DFT results

r2SCAN+rVV10 run on AcTa2O6 (P4/mmm) finished: compression modulus = 215 GPa
DFT (r2SCAN) run on IrNiO4 (Cmmm, #65) finished: compression modulus = 201 GPa
r2SCAN+rVV10 run on YCsO2 (R-3m, #166) finished: compression modulus = 90 GPa
DFT (r2SCAN) run on Co2V3PN (P4/mmm, #123) finished: compression modulus = 207 GPa
r2SCAN+U run on Na4CaFe3(PO4)4 (P2/m) finished: compression modulus = 96 GPa
r2SCAN+rVV10 run on Mg4BeSe5 (I-4) finished: compression modulus = 56 GPa
r2SCAN+rVV10 run on SnHg2Ag3CsAs4Se12 (P-42c, #112) finished: compression modulus = 29 GPa
DFT (r2SCAN) run on TaSn2Pb4SbO13 (P21, #4) finished: compression modulus = 132 GPa
DFT (r2SCAN) run on Sn3Co4Ge3Te6 (R-3, #148) finished: compression modulus = 82 GPa
DFT (r2SCAN) run on Na7CN2 (C2/m, #12) finished: compression modulus = 13 GPa
DFT (r2SCAN) run on TiTa4B10 (Cmmm) finished: compression modulus = 307 GPa
DFT (r2SCAN) run on WRe9Ru2Os3 (P-62m) finished: compression modulus = 378 GPa
DFT (r2SCAN) run on CdAg2GeSe4 (I-4, #82) finished: compression modulus = 51 GPa
DFT (r2SCAN) run on TiMgN2 (R-3m, #166) finished: compression modulus = 218 GPa
r2SCAN+rVV10 run on FeCrO2(OH)2 (R3m) finished: compression modulus = 117 GPa
DFT (r2SCAN) run on thallium bismuth diselenide (Fd-3m, #227) finished: compression modulus = 43 GPa; vs observed: TlBiSe2 (R-3m): bulk modulus = 35.1 GPa (powder, equation of state under pressure)